DFT results

| Compound | Symmetry | System | Functional | Remark | Result | experiment |
|---|---|---|---|---|---|---|
| Ti2W2AlC3 | P3m1 | - | PET-OMat-S (machine-learned potential) | - | shear modulus (Hill average) 136.6 GPa; Young's modulus (Hill average) 336.6 GPa; elastic constant C11 396.6 GPa; elastic constant C12 123.1 GPa; elastic constant C13 122.2 GPa; elastic constant C33 357.6 GPa | - |
| Ba₂CaOsO₆ | Fm3̄m, No. 225 | (111) biaxial strain, ε = +1% | DFT-PBEsol | not the ground state | volume 15 Å³/atom | unstrained Ba2CaOsO6 (Fm-3m): volume = 14.60 Å³/atom (diffraction) |
| Ir₂Cu₃Al₃ | P6̄m2, No. 187 | - | DFT (r2SCAN) | - | calculated band gap 0.0 eV | - |
| Nb₂Al₃Co₃ | P4̄m2, No. 115 | - | DFT-PBEsol | - | density of states within about 0.2 eV of the Fermi level 1.099 states/eV per atom; spin polarisation near the Fermi level -8.35 % | - |